With MACE-MPA-0 (machine-learned potential), we obtain for 4H hexagonal Ag a volume of 18.0 A^3/atom. In experiments on Ag (P63/mmc), the volume is 18.04 Å³/atom (diffraction).
With PET-OMat-S+D3(BJ) (machine-learned potential), we obtain for MgZn3O4 (I-42m) (+3% biaxial strain in the (100) plane) a volume of 12.2 A^3/atom.
Calculations on Ir2RuCuAl8 (Cmmm) with PBEsol yield a volume of 16.6 A^3/atom.
Calculations on ordered W0.5Mo0.5 (R-3m) with PBEsol yield a volume of 15.9 A^3/atom.
With LDA, we obtain for AgInSn2 (P-6m2) a volume of 24.8 A^3/atom.
With PBE, we obtain for Fe7Co (Im-3m) a volume of 11.5 A^3/atom.
Calculations on CoPtGeSi (P21) (-1.2% uniaxial strain along [100]) with PBE yield a volume of 13.8 A^3/atom.
With revPBE, we obtain for Ti2Ga (P63/mmc) a volume of 16.5 A^3/atom. Experiment gives Ti2Ga (P63/mmc) a volume of 16.15 Å³/atom (diffraction).